Formula, Space group, Case, Theory, Remark, Result, experiment
CdHg4ZnS6, Cm, -, GGA-PBEsol, -, formation energy from the elements -0.4 eV per atom, -
Ga1 Pt1 Zn2, F-43m, -, SevenNet-0 (machine-learned potential), -, min. optical phonon freq. at Γ (imag. as negative) 36.22 1/cm, -
Br1 Pb1 S2 Sb1, C2/m, "uniaxial [100] strain of +2%, laterally clamped", r²SCAN+rVV10, -, electron effective mass m* 0.36 m_0, -
MnP-type CrP, -, "biaxial ε_∥ = -4.5%, (100) plane", RPBE, -, V/N 12 Å³ per atom, unstrained CrP (Pnma): volume 12.47 Å³/atom (diffraction)
Ga1 In1 N2, P-4m2, "biaxial ε_∥ = -2%, (001) plane", SevenNet-0 (machine-learned potential), -, V/N 14 Å³ per atom, -
Cl1 N1 Os2 P2, Pc, -, LDA, -, min. Cl–1NN distance 2.257 Å; distance from chlorine to the furthest atom in its first coordination sphere 2.363 Å, -
Ga1 In1 Se2, R3m, -, SevenNet-l3i5+D3(BJ) (machine-learned potential), without LO-TO splitting, highest optical phonon frequency at Γ 260 1/cm, -
bcc V, -, P = 5 GPa, r²SCAN+rVV10, -, "D(E) averaged from about 0.2 eV below to about 0.2 eV above E_F 1.601 states/eV per atom; average band velocity magnitude at E_F 4.283 10⁵ m/s; polarization-averaged intraband plasma energy 8.460 eV; product of resistivity and electron mean free path, averaged over directions 3.441 10⁻¹⁶ Ω m²", V (Im-3m) at ambient pressure: plasma energy 5.16 eV (Drude fit by eye to infrared optical constants)
VTaO4, Cmmm, +0.5% biaxial strain in the (100) plane, GGA-PBE, -, distance from vanadium to the furthest atom in its first coordination sphere 2.070 Å; lattice strain Δd/d_0 of the (100) planes -0.183 %, -
C1 N1 Zr2, R-3m, "biaxial ε_∥ = -0.75%, (0001) plane", PET-OMAD-S (machine-learned potential), -, strain energy per atom 1.890 meV/atom; mean in-plane normal stress in the tension-positive convention -3.314 GPa, -
Pt3 Si4 Zr1, Pm, "biaxial ε_∥ = +3%, (001) plane", GGA-PBEsol, -, distance from platinum to the furthest atom in its first coordination sphere 3.071 Å; lattice strain Δd/d_0 of the (001) planes -4.057 %, -
InAlAsSb, P3m1, +0.75% biaxial strain in the (10-10) plane, SevenNet-0 (machine-learned potential), -, min. optical phonon freq. at Γ (imag. as negative) 55.66 1/cm, -
Ni1 Pt1 Si2, Pm, -, r²SCAN, -, V/N 14 Å³ per atom, -
AuCu2I3, P3m1, +2.4% uniaxial strain along [11-20], PBE+D3(BJ), doubtful: the differences between the cells may be largely numerical noise or rounding, harmonic mean of the directional hole effective masses 0.345 m_0, -
As1 Ga1 In4 P4, R3m, -, GGA-PBEsol, doubtful: the gap is so narrow that the bands may be crossed or inverted, computed E_g^dir 0.105 eV, -
Hf1 N4 Sc3, Pm-3m, "ε_[001] = +1.5%, uniaxial", RPBE, -, V/N 12 Å³ per atom, -
As1 Ba1 O2 Ta1, P4/mmm, -, SevenNet-l3i5 (machine-learned potential), without LO-TO splitting, highest optical phonon frequency at Γ 340 1/cm, -
Al1 Ga2 N3, Imm2, -, r²SCAN, -, mean high-frequency relative permittivity 5.009; n_∞ (orientational average) 2.238, -
C2 Hf3 N4 Nb3, C2/m, "C2/m ordered phase, 50% dissimilar pairs", r²SCAN, -, V/N 11 Å³ per atom, -
C3 Nb2 Ta1, C2/m, "C2/m ordered phase, 44% dissimilar pairs", GGA-PBEsol, -, V/N 11 Å³ per atom, -
C4 Ge3 Si1, P-43m, "ε_[001] = -1%, uniaxial", GGA-PBEsol, -, electron effective mass m* 0.39 m_0, -
Bi2 Sn2 Te5, R3m, -, SCAN, doubtful: it includes the strain energy of another functional's geometry, formation energy from the elements -0.2 eV per atom, -
Hf1 Si4 Ti1, Amm2, -, PET-OMAD-S (machine-learned potential), -, V/N 15 Å³ per atom, -
C1 W1, P6_3mc, "biaxial ε_∥ = +2.4%, (0001) plane", LDA, -, lattice strain Δd/d_0 of the (0001) planes -1.753 %, -